Computed values

CuAu-ordered copper indium sulfide in P4̄m2, Zn at the Cu position (Zn_Cu), 1 out of 8
functional: GGA-PBEsol
a-axis lattice constant: 3.934 Å
cell parameter along the c axis: 5.459 Å
mean dopant-site bond length (CN = 4): 2.347 Å
relative change in volume per atom: 1.724 %

B1 indium(III) phosphide
functional: GGA-PBE
a-axis lattice constant: 5.534 Å
density: 5.715 g/cm3
mean nearest-neighbour (NN) spacing: 2.767 Å
smallest interatomic separation: 2.767 Å
experimental value: InP (F-43m): density = 4.784 g/cm³

ordered In₀.₂₅Ga₀.₇₅Te in P3m1, Zn at the In position (Zn_In), 1 out of 4
functional: PBE+D3(BJ)
a-axis lattice constant: 4.127 Å
cell parameter along the c axis: 16.57 Å
mean dopant-site bond length (CN = 4): 2.584 Å
relative change in volume per atom: -1.828 %

rock-salt indium(III) nitride in Fm3̄m, Si at the N position (Si_N), 1 out of 16
functional: GGA-PBEsol
a-axis lattice constant: 4.723 Å
mean dopant-site bond length (CN = 6): 2.520 Å
relative change in volume per atom: 4.997 %

GeSi₂N₄ in Cc
functional: GGA-PBEsol
a-axis lattice constant: 6.538 Å
cell length b: 9.332 Å
cell parameter along the c axis: 5.686 Å
density: 4.320 g/cm3
mean nearest-neighbour (NN) spacing: 1.754 Å
∠(a, c) of the conventional cell: 125.0 °

MoTiS₂Te₂ in P3m1, In at the Ti position (In_Ti), 1 out of 4
functional: rev-vdW-DF2
a-axis lattice constant: 3.440 Å
cell parameter along the c axis: 13.23 Å
mean dopant-site bond length (CN = 3): 2.531 Å
relative change in volume per atom: 2.015 %

SnPtS2Se2 in P3m1
functional: PBE+D3(BJ)
a-axis lattice constant: 3.703 Å
cell parameter along the c axis: 11.10 Å

hexagonal cadmium telluride
functional: GGA-PBEsol
a-axis lattice constant: 4.592 Å
cell parameter along the c axis: 7.530 Å
experimental value: a = 4.57, c = 7.47 Å (wurtzite, 298 K)

Ca₂NCl (calcium nitride chloride) in P3̄m1, O at the N position (O_N), 1 out of 9
functional: GGA-PBE
a-axis lattice constant: 3.615 Å
cell parameter along the c axis: 6.858 Å
mean dopant-site bond length (CN = 6): 2.471 Å
relative change in volume per atom: -0.592 %

lanthanum yttrium aluminum oxide LaYAl₂O₆ in I4̄2m
functional: GGA-PBEsol
a-axis lattice constant: 5.257 Å
cell parameter along the c axis: 7.538 Å
density: 6.021 g/cm3
mean nearest-neighbour (NN) spacing: 1.993 Å
mean Al–neighbor distance (6 nearest neighbors): 1.894 Å

Ge₂SiN₄ in P2₁/m, O at the N position (O_N) (site 1 of 4), 1 out of 16
functional: GGA-PBE
a-axis lattice constant: 8.025 Å
cell length b: 3.052 Å
cell parameter along the c axis: 8.023 Å
mean dopant-site bond length (CN = 3): 1.908 Å
relative change in volume per atom: 2.073 %

Ni2CuAl in Pmm2
functional: GGA-PBEsol
a-axis lattice constant: 2.608 Å
cell length b: 3.463 Å
cell parameter along the c axis: 5.034 Å
density: 7.593 g/cm3
mean nearest-neighbour (NN) spacing: 2.474 Å
smallest interatomic separation: 2.472 Å

cubic STO, Ga at the Ti position (Ga_Ti), 1 out of 7
functional: r²SCAN
a-axis lattice constant: 3.914 Å
mean dopant-site bond length (CN = 6): 1.975 Å
relative change in volume per atom: 0.062 %

SiO₂ (silicon dioxide) in C2, F at the O position (F_O) (site 3 of 5), 1 out of 16
functional: GGA-PBEsol
a-axis lattice constant: 7.679 Å
cell length b: 11.91 Å
cell parameter along the c axis: 5.143 Å
mean dopant-site bond length (CN = 2): 2.085 Å
relative change in volume per atom: 0.313 %

vanadium platinum silicide VPtSi in F4̄3m
functional: GGA-PBE
a-axis lattice constant: 5.819 Å
density: 9.243 g/cm3
mean nearest-neighbour (NN) spacing: 2.519 Å
smallest interatomic separation: 2.519 Å

WMoSe3Te in P3m1, Br substituting for Te, 1 in 4
functional: rev-vdW-DF2
a-axis lattice constant: 3.337 Å
cell parameter along the c axis: 13.36 Å
mean dopant-site bond length (CN = 3): 2.639 Å
relative change in volume per atom: -0.934 %

In2BiF in P4/nmm, Se substituting for Bi, 12.5% Se
functional: PBE+D3(BJ)
a-axis lattice constant: 4.080 Å
cell parameter along the c axis: 12.06 Å
mean dopant-site bond length (CN = 5): 2.899 Å
relative change in volume per atom: -1.050 %

TiMoCu₂ intermetallic in Pmn2₁
functional: GGA-PBE
a-axis lattice constant: 4.405 Å
cell length b: 4.803 Å
cell parameter along the c axis: 5.306 Å
density: 8.014 g/cm3
mean nearest-neighbour (NN) spacing: 2.593 Å
smallest interatomic separation: 2.592 Å

Li₂HOI in Pnma
functional: GGA-PBE
a-axis lattice constant: 10.59 Å
cell length b: 5.624 Å
cell parameter along the c axis: 6.600 Å
density: 2.667 g/cm3
mean nearest-neighbour (NN) spacing: 1.712 Å
smallest interatomic separation: 0.981 Å
experimental value: a = 10.339, b = 5.567, c = 6.643 Å (diffraction, on the paper's own axes)

MgZnO2 in P3m1
functional: GGA-PBEsol
a-axis lattice constant: 3.265 Å
cell parameter along the c axis: 5.123 Å
density: 4.273 g/cm3
mean nearest-neighbour (NN) spacing: 1.971 Å
smallest interatomic separation: 1.963 Å

NiPdGeSi in Pmc2₁
functional: GGA-PBEsol
a-axis lattice constant: 3.433 Å
cell length b: 5.912 Å
cell parameter along the c axis: 5.438 Å
density: 7.999 g/cm3
mean nearest-neighbour (NN) spacing: 2.357 Å
smallest interatomic separation: 2.313 Å

Cd₃Se₂Te in P3m1
functional: GGA-PBE
a-axis lattice constant: 4.486 Å
cell parameter along the c axis: 10.98 Å

ordered WS₁.₅Te₀.₅ in Pmn2₁, P at the Te position (P_Te), 1 out of 4
functional: PBE+D3(BJ)
a-axis lattice constant: 3.222 Å
cell length b: 5.563 Å
cell parameter along the c axis: 12.47 Å
mean dopant-site bond length (CN = 3): 2.433 Å
relative change in volume per atom: -2.533 %

ZnSiN2 in R3m
functional: GGA-PBEsol
a-axis lattice constant: 3.056 Å
cell parameter along the c axis: 15.48 Å
density: 4.835 g/cm3
mean nearest-neighbour (NN) spacing: 1.777 Å
smallest interatomic separation: 1.653 Å